Computed values

When NbSi4C5 (space group I-4m2) (+0.5% uniaxial strain along [001]) is calculated with DFT (PBE), the cell parameter a is 3.132 Å, the c-axis lattice parameter is 23.00 Å, the volumetric mass density is 3.905 g/cc, the average nearest-neighbour interatomic distance is 1.925 Å, the smallest first-neighbour distance of niobium is 2.089 Å and the maximum first-shell bond length around niobium is 2.089 Å. When ordered Cd0.75Zn0.25Se (space group #156) is calculated with DFT (PBEsol), the cell parameter a is 4.207 Å, the c-axis lattice parameter is 13.87 Å, the volumetric mass density is 5.614 g/cc, the average nearest-neighbour interatomic distance is 2.558 Å, the smallest first-neighbour distance of cadmium is 2.607 Å and the maximum first-shell bond length around cadmium is 2.630 Å. We ran DFT (PBE) on SrHfPt2Ga2 (space group #44) (at p = 0.5 GPa) and found that its cell parameter a is 4.023 Å, its b lattice parameter is 8.411 Å, its c-axis lattice parameter is 7.321 Å, its volumetric mass density is 10.67 g/cc, its average nearest-neighbour interatomic distance is 2.699 Å and its ⟨dNN⟩ (Hf site, 8-fold coordination) is 2.838 Å. We ran DFT (PBEsol) on Zr4In2BO (space group #164) (at p = 4 GPa) and found that its cell parameter a is 3.355 Å, its c-axis lattice parameter is 14.43 Å, its volumetric mass density is 7.335 g/cc, its average nearest-neighbour interatomic distance is 2.478 Å, its smallest first-neighbour distance of indium is 3.047 Å and its maximum first-shell bond length around indium is 3.355 Å. We ran DFT (PBE) on Si2N2O (space group #36) (at p = 15 GPa) and found that its cell parameter a is 8.635 Å, its b lattice parameter is 5.218 Å, its c-axis lattice parameter is 4.717 Å, its volumetric mass density is 3.131 g/cc, its average nearest-neighbour interatomic distance is 1.658 Å and its smallest first-neighbour distance of nitrogen is 1.705 Å. As measured, Si2N2O (Cmc21) has a = 8.891, b = 5.478, c = 4.83 Å (diffraction, on the paper's own axes). As measured, Si2N2O (sinoite, Cmc21) at ambient pressure has a density of 2.84 g/cm³. When R8 Ge (biaxial ε∥ = +1.6%, (0001) plane) is calculated with DFT (PBE), the cell parameter a is 10.18 Å, the c-axis lattice parameter is 5.913 Å, the volumetric mass density is 5.459 g/cc, the average nearest-neighbour interatomic distance is 2.524 Å, the smallest first-neighbour distance of germanium is 2.513 Å and the maximum first-shell bond length around germanium is 2.572 Å. In the lab, unstrained Ge (Fd-3m) shows a density of 5.323 g/cm³ (at STP). We ran DFT (PBE) on ordered Sn0.5Ge0.5N (space group #46) (biaxial ε∥ = -1%, (001) plane) and found that its cell parameter a is 5.651 Å, its b lattice parameter is 7.733 Å, its c-axis lattice parameter is 5.175 Å, its volumetric mass density is 6.442 g/cc, its average nearest-neighbour interatomic distance is 1.971 Å and its smallest first-neighbour distance of germanium is 1.847 Å. When Ca2Mg2MnO5 (space group #166) is calculated with PBE+U, the cell parameter a is 3.211 Å and the c-axis lattice parameter is 39.27 Å. We ran DFT (PBEsol) on MnP-type NiSi and found that its cell parameter a is 5.082 Å, its b lattice parameter is 3.376 Å, its c-axis lattice parameter is 5.508 Å, its volumetric mass density is 6.100 g/cc and its average nearest-neighbour interatomic distance is 2.265 Å. When it is measured, a = 5.186, b = 3.331, c = 5.625 Å (powder X-ray diffraction, on the paper's own axes) and the density is 5.99 g/cm³. We ran DFT (PBEsol) on anti-CdI2-type Ti2O (biaxial ε∥ = +1.5%, (0001) plane) and found that its cell parameter a is 2.998 Å, its c-axis lattice parameter is 4.678 Å, its volumetric mass density is 5.097 g/cc, its average nearest-neighbour interatomic distance is 2.116 Å, its smallest first-neighbour distance of titanium is 2.116 Å and its maximum first-shell bond length around titanium is 2.116 Å. In experiments on unstrained Ti2O (anti-CdI2 type, P-3m1), a = 2.96 Å (298 K). In experiments on unstrained Ti2O (hexagonal, P-3m1), the density is 5 g/cm³ (X-ray density). We ran DFT (LDA) on RuCoNi2Si8 (space group #10) (biaxial ε∥ = -1%, (001) plane) and found that its cell parameter a is 6.571 Å, its b lattice parameter is 3.735 Å, its c-axis lattice parameter is 6.683 Å, its volumetric mass density is 5.406 g/cc, its average nearest-neighbour interatomic distance is 2.292 Å and its smallest first-neighbour distance of silicon is 2.259 Å. We ran DFT (PBEsol) on MgZn2O3 (space group Imm2) (-1.2% uniaxial strain along [001]) and found that its cell parameter a is 3.255 Å, its b lattice parameter is 9.727 Å, its c-axis lattice parameter is 4.481 Å, its volumetric mass density is 4.753 g/cc, its average nearest-neighbour interatomic distance is 1.968 Å and its smallest first-neighbour distance of oxygen is 1.961 Å. We ran DFT (PBEsol) on Ge2Bi2SeSTe3 (space group #8) (at p = 4 GPa) and found that its cell parameter a is 12.91 Å, its b lattice parameter is 5.767 Å, its c-axis lattice parameter is 9.025 Å, its volumetric mass density is 7.368 g/cc, its average nearest-neighbour interatomic distance is 2.702 Å and its smallest first-neighbour distance of germanium is 2.400 Å. When Li4BaN2 (space group I41/amd) (-0.5% biaxial strain in the (110) plane) is calculated with DFT (PBEsol), the cell parameter a is 3.833 Å, the c-axis lattice parameter is 27.89 Å, the volumetric mass density is 3.130 g/cc, the average nearest-neighbour interatomic distance is 2.088 Å, the smallest first-neighbour distance of lithium is 1.921 Å and the maximum first-shell bond length around lithium is 2.248 Å. When Mo2VReS8 (space group P-6m2) is calculated with PBE+D3(BJ), the cell parameter a is 3.151 Å, the c-axis lattice parameter is 23.69 Å, the volumetric mass density is 5.586 g/cc and the average nearest-neighbour interatomic distance is 2.383 Å. When Pd6GeSi2 (space group P-62m) is calculated with DFT (r2SCAN), the cell parameter a is 6.533 Å, the c-axis lattice parameter is 3.534 Å, the volumetric mass density is 9.754 g/cc, the average nearest-neighbour interatomic distance is 2.474 Å, the smallest first-neighbour distance of silicon is 2.399 Å and the maximum first-shell bond length around silicon is 2.673 Å. When Li2TaNbO6 (space group R-3) is calculated with DFT (PBE), the cell parameter a is 5.210 Å, the c-axis lattice parameter is 13.85 Å, the volumetric mass density is 5.870 g/cc, the average nearest-neighbour interatomic distance is 1.998 Å, the smallest first-neighbour distance of oxygen is 1.995 Å and the maximum first-shell bond length around oxygen is 2.009 Å. When VW (space group Cmmm) (+1% biaxial strain in the (001) plane) is calculated with DFT (PBEsol), the cell parameter a is 3.100 Å, the b lattice parameter is 4.449 Å, the c-axis lattice parameter is 4.215 Å, the volumetric mass density is 13.41 g/cc, the average nearest-neighbour interatomic distance is 2.616 Å and the smallest first-neighbour distance of tungsten is 2.616 Å. We ran DFT (LDA) on ordered Sn0.25Si0.75O2 (space group #156) and found that its cell parameter a is 5.411 Å, its c-axis lattice parameter is 9.104 Å, its volumetric mass density is 2.381 g/cc and its average nearest-neighbour interatomic distance is 1.626 Å. When TiTaNbC3 (space group #156) is calculated with DFT (PBEsol), the cell parameter a is 3.115 Å, the c-axis lattice parameter is 7.602 Å, the volumetric mass density is 9.298 g/cc and the average nearest-neighbour interatomic distance is 2.190 Å. When NbRuCoNi (space group #47) is calculated with DFT (PBEsol), the cell parameter a is 3.656 Å, the b lattice parameter is 3.711 Å, the c-axis lattice parameter is 3.719 Å, the volumetric mass density is 10.25 g/cc and the average nearest-neighbour interatomic distance is 2.605 Å. When tetragonal HfO2 (at p = 8 GPa) is calculated with DFT (PBEsol), the cell parameter a is 3.537 Å, the c-axis lattice parameter is 5.058 Å and the volumetric mass density is 11.05 g/cc. In the lab, HfO2 (tetragonal, P42/nmc) at ambient pressure shows a density of 10 g/cm³ (high-temperature form). When Fe2Co2PtNi (space group Amm2) (+1% biaxial strain in the (001) plane) is calculated with DFT (PBE), the cell parameter a is 2.916 Å, the b lattice parameter is 5.709 Å, the c-axis lattice parameter is 17.62 Å, the volumetric mass density is 10.95 g/cc, the average nearest-neighbour interatomic distance is 2.458 Å and the smallest first-neighbour distance of platinum is 2.650 Å. We ran DFT (PBEsol) on Sn4As3 (space group #166) and found that its cell parameter a is 4.085 Å, its c-axis lattice parameter is 35.85 Å, its volumetric mass density is 6.728 g/cc and its average nearest-neighbour interatomic distance is 2.802 Å. As measured, Sn4As3 (R-3m) has a = 4.09, c = 36.06 Å (laitakarite type).